K3HF2 (Immm) by r2SCAN+D3(BJ)-ATM -> average electron effective mass 1.06 m₀
monoclinic Pt8NiAg (P2/m) by LDA (remark: doubtful: it includes the strain energy of another functional's geometry) -> E_form 0.0 eV atom⁻¹
tetragonal LaPdMnGe2 (I-4m2), P = 20 GPa by BEEF-vdW -> total magnetic moment per atom 0.7 μB/atom
orthorhombic Pt5Tl (Cmmm) by r²SCAN -> E_form 0.0 eV atom⁻¹
AlB2-type scandium diboride by SevenNet-0 (machine-learned potential) -> minimum optical phonon frequency ω_min at the Γ point (imaginary modes negative) 307.3 cm⁻¹
Na2AgAuF4 (Pm) by PET-MAD-S 1.6 (machine-learned potential) -> θD^el 198.0 K
orthorhombic Hf3Zr2TiSn2 (Fmmm) by r²SCAN -> average nearest-neighbor distance around Hf (CN = 12) 3.108 Å
cadmium telluride (CdTe), under biaxial strain of +1% in the (111) plane by PBEsol -> ΔE vs. the undeformed cell 1.380 meV per atom, average in-plane stress (tensile positive) 0.706 GPa
orthorhombic CaScZn4 (Pmmm), under biaxial strain of +1% in the (001) plane by HSE06 -> average volume per atom 20 Å³/atom
MgSO4 (Pmn21) by r2SCANh -> computed lowest direct band-gap energy E_dir 7.868 eV
NaGeAs (P3m1) by PET-OMat-S (machine-learned potential) (remark: without LO-TO splitting) -> highest Γ-point phonon frequency 253 cm⁻¹
hexagonal Zr2Al (P-62m) by PET-MAD-S 1.6 (machine-learned potential) -> average volume per atom 21 Å³/atom
orthorhombic In3AlAs2Sb2 (Pmm2), +3% strain along [010], no Poisson relaxation by PET-OMAD-S (machine-learned potential) -> minimum optical phonon frequency ω_min at the Γ point (imaginary modes negative) 40.32 cm⁻¹
trigonal Lu3Zr2N4 (P-3m1), in the Y3Zr2N4 lattice by LDA (VWN)+SOC -> density of states within about 0.2 eV of the Fermi energy 0.412 states/eV per atom
rock-salt InAs (Fm-3m), -1.5% uniaxial strain along [110] by HSE06 -> average volume per atom 23 Å³/atom; vs observed: unstrained InAs (F-43m): volume 27.79 Å³/atom (diffraction)
Mg2SiGeSe6 (R3) by rMS-RPBEl -> hole effective mass (harmonic mean over directions) 0.511 m₀, ΔH_mix relative to MgGeSe3 (R-3) and MgSiSe3 (R-3) 0.979 meV per atom
MgTaN2 (R-3m) by PBEsol -> C13 105.5 GPa, C33 429.1 GPa, C44 133.5 GPa, ν (Hill average) 0.218, polycrystalline P-wave velocity 6.876 km/s, polycrystalline transverse sound velocity 4.128 km/s
tetragonal Hf2SiGeO8 (I-4m2) by r2SCAN-L -> average volume per atom 11 Å³/atom
triclinic CdHgZn2Se3Te (P1) by LDA -> bulk modulus 60 GPa
rhombohedral In3GaP3Sb (R3m), under uniaxial strain of -3% in the [1-100] direction by PET-OMat-S (machine-learned potential) -> average volume per atom 27 Å³/atom
NaLuO2 (P63/mmc), +1% uniaxial strain along [1-100] by B1WC -> computed lowest direct band-gap energy E_dir 4.971 eV
tetragonal CsRbNa2S2 (P4mm) by HSE06 -> computed lowest direct band-gap energy E_dir 3.440 eV
LaBiAl2O6 (R3) by CAM-B3LYP+SOC -> computed lowest direct band-gap energy E_dir 7.059 eV
orthorhombic La2PdPt (Amm2) by PBEsol (remark: without LO-TO splitting) -> highest Γ-point phonon frequency 128 cm⁻¹
HfTiO4 (I-4m2) by PBEsol -> average volume per atom 13 Å³/atom
Ra2MgSeO6 (Fm-3m) by PBEsol -> minimum optical phonon frequency ω_min at the Γ point (imaginary modes negative) 108.4 cm⁻¹
cubic CuPdAs (F-43m) by HSE06 -> E_form -0.2 eV atom⁻¹
tetragonal Sr2ScTaO6 (P4/mmm) by PBEsol -> average volume per atom 13 Å³/atom
hexagonal MgPtP (P-6m2) by HSE06 (remark: doubtful: it includes the strain energy of another functional's geometry) -> E_form -0.7 eV atom⁻¹
Rb2O (R-3m) by PBEsol -> average volume per atom 32 Å³/atom; vs observed: Rb2O (Fm-3m): volume 25.52 Å³/atom (diffraction)
monoclinic indium niobate (InNbO4) (P2/c), shear strain of +4.5% between the [100] and [010] directions by PET-MAD-S 1.6 (machine-learned potential) -> minimum optical phonon frequency ω_min at the Γ point (imaginary modes negative) 113.3 cm⁻¹
BeHg3S4 (I-42m) by PBEsol -> hole effective mass (harmonic mean over directions) 0.163 m₀, G_Hill 23.04 GPa, modulus of elasticity (Hill average) 62.12 GPa, C11 87.82 GPa, C12 58.90 GPa